SevenNet-0 (machine-learned potential) predicts that Fe₂PtNi (#47) (+1.2% uniaxial strain along [010]) has a cell volume per atom of 12.4 A^3/atom.

DFT (PBEsol) gives silver sulphide (#224) a cell volume per atom of 25.2 A^3/atom. In experiments on Ag2S (P21/c), the volume is 18.93 Å³/atom (diffraction).

rigid-ion Morse (force field) gives scandium aluminate (#155) (+1.5% biaxial strain in the (11-20) plane) a cell volume per atom of 10.3 A^3/atom. Experimentally, unstrained ScAlO3 (Pnma) has a volume of 9.30 Å³/atom (283 K, diffraction).

DFT (PBE) predicts that Bi₅Sb₃ (#160) (-0.8% uniaxial strain along [11-20]) has a cell volume per atom of 35.1 A^3/atom.

PET-MAD-S 1.6+D3(BJ) (machine-learned potential) predicts that indium monosulfide (#12) has a cell volume per atom of 22.9 A^3/atom. When InS (Pnnm) is measured, the volume is 23.29 Å³/atom (diffraction).

revPBE gives SrAg₂Zn₂ (#139) (remark: doubtful: it relaxed to a cell whose proportions differ from the given one's by over 8%) a cell volume per atom of 23.2 A^3/atom.

optB88-vdW gives orthorhombic perovskite BTO a cell volume per atom of 13.3 A^3/atom. Measurements on BaTiO3 (Amm2) find a volume of 12.87 Å³/atom (diffraction).

MACE-MPA-0 (machine-learned potential) predicts that CoFe (#166) has a cell volume per atom of 11.6 A^3/atom. When CoFe (Pm-3m) is measured, the volume is 11.66 Å³/atom (diffraction).

DFT (PBEsol) gives Y2PCl3 (P4/mmm) (-1.5% biaxial strain in the (100) plane) a cell volume per atom of 25.4 A^3/atom.

PET-OMat-S (machine-learned potential) gives HgZn2Sn (F-43m) (at 3 GPa) a cell volume per atom of 20.5 A^3/atom.

PBE+D3(BJ) gives W₃NbS₄Te₄ (#6) (+2.4% biaxial strain in the (010) plane) a cell volume per atom of 22.4 A^3/atom.

DFT (PBE) gives Ca2Au2Pb (P4/mbm) a cell volume per atom of 25.8 A^3/atom. Experimentally, Ca2Au2Pb (P4/mbm) has a volume of 24.72 Å³/atom (293 K, diffraction).

DFT (PBEsol) gives yttrium phosphide (#225) a cell volume per atom of 22.0 A^3/atom. When it is measured, the volume is 22.69 Å³/atom (diffraction).

PET-MAD-S 1.6 (machine-learned potential) predicts that CoNi₃Si₈ (#65) (+1.6% uniaxial strain along [010]) has a cell volume per atom of 12.8 A^3/atom.

DFT (PBEsol) predicts that Zr2TaCo2Si3 (Cmc21) (+0.8% biaxial strain in the (001) plane) has a cell volume per atom of 14.7 A^3/atom.

PBE+U predicts that Eu2Mn9Ru5 (I-42m) has a cell volume per atom of 16.1 A^3/atom.

DFT (PBE) predicts that fresnoite (Ba₂TiSi₂O₈) (+4.5% biaxial strain in the (001) plane) has a cell volume per atom of 15.9 A^3/atom. Experiment gives unstrained Ba2TiSi2O8 (P4bm) a volume of 16.17 Å³/atom (diffraction).

DFT (PBE) gives Ba₂CdB₆O₁₂ (#148) a cell volume per atom of 12.8 A^3/atom.

PET-OMAD-S+D3(BJ) (machine-learned potential) predicts that SnSiO₄ (#14) has a cell volume per atom of 9.7 A^3/atom.

DFT (PBEsol) gives In₅Sb₄As (#160) (+3% uniaxial strain along [0001]) a cell volume per atom of 33.9 A^3/atom.

MACE-MPA-0 (machine-learned potential) predicts that WMoCo₆ (#187) (-2% uniaxial strain along [11-20]) has a cell volume per atom of 11.5 A^3/atom.

PBE+D3(BJ) predicts that ScAsSe2Te2 (P-6m2) has a cell volume per atom of 24.9 A^3/atom.

PET-MAD-S 1.6 (machine-learned potential) predicts that Au₂CuSn₃ (#194) (-2.25% biaxial strain in the (0001) plane) has a cell volume per atom of 21.0 A^3/atom.

DFT (PBE) predicts that TaInS₂ (#187) (+1% uniaxial strain along [1-100]) has a cell volume per atom of 21.7 A^3/atom.

DFT (PBE) predicts that KO (P-62m) has a cell volume per atom of 18.8 A^3/atom. In experiments on KO (Cmce), the volume is 19.10 Å³/atom (diffraction).

DFT (PBEsol) predicts that ReMoO₆ (#90) (-3% biaxial strain in the (100) plane) has a cell volume per atom of 12.7 A^3/atom.

r²SCAN+SOC predicts that NbMo (#221) has a cell volume per atom of 16.7 A^3/atom.

WC gives Sc₂O₂Se (#139) (at 9 GPa) a cell volume per atom of 13.4 A^3/atom.

MACE-MPA-0 (machine-learned potential) predicts that LaCo₂GeSi (#107) (-0.75% biaxial strain in the (110) plane) has a cell volume per atom of 16.5 A^3/atom.

PET-OMat-S (machine-learned potential) predicts that MnMoC₂ (#194) (at 3 GPa) has a cell volume per atom of 9.3 A^3/atom.

MACE-MPA-0+D3(BJ) (machine-learned potential) predicts that 3R-molybdenum disulphide (#160) has a cell volume per atom of 17.5 A^3/atom. When it is measured, the volume is 17.61 Å³/atom (diffraction).

DFT (PBE) predicts that boron nitride (#194) has a cell volume per atom of 5.5 A^3/atom. Experiment gives BN (F-43m) a volume of 5.91 Å³/atom (diffraction).